DFT results

crystal	space group	system	method	remark	cell volume per atom [A^3/atom]	experiment
AuCuGa2O4	P-6m2, #187	under 4 GPa pressure	DFT-PBEsol	-	11.2	-
Ag8Al	I4/mmm	+1.5% biaxial strain in the (110) plane	DFT-HSE06	-	17.6	-
Ta3W2Ni	P4/mmm, #123	-	DFT-r2SCAN	-	16.0	-
Co2GaAl	P4/mmm	-	SG4	-	11.4	-
Cd2Sn2AsSb3	C2, #5	-	DFT-PBEsol	-	32.6	-
Mn3PdC	Pm-3m, #221	-	DFT-HSE06	not the ground state	13.9	-
Pb3Zn2SeSTe3	Cm	-	DFT-r2SCAN	-	32.2	-
Al5As2P3	R3m, #160	-0.75% biaxial strain parallel to (0001)	DFT-r2SCAN	-	21.2	-
Si5C	P-6m2	-	DFT-HSE06	-	16.6	-
RuAu3	P-6m2, #187	-	AM05	-	16.1	-
half-Heusler ZrPtSn	-	-	PET-OMAD-S (machine-learned potential)	-	21.2	-
Ca3WO6	P21/c	-	PET-MAD-S 1.6 (machine-learned potential)	-	12.8	volume 12.91 Å³/atom (diffraction)